Computed values

Compound	Symmetry	Case	observed	Theory	Remark	Result
CuBiW2O8	P1, #1	-1% biaxial strain in the (001) plane	-	r2SCAN meta-GGA	without LO-TO splitting	highest zone-center phonon frequency 894 cm-1
ZrNb2CN2	I4/mmm, #139	-	-	DFT (PBEsol)	-	formation energy -1.14 eV/atom
anatase TiO2	-	-1% biaxial strain in the (100) plane	unstrained TiO2 (I41/amd): volume 12.01 Å³/atom (diffraction)	GFN1-xTB (tight binding)	-	volume 10.1 Å³/atom
MnSTe	F-43m, #216	-	-	PET-OMat-S (machine-learned potential)	-	bulk modulus 53 GPa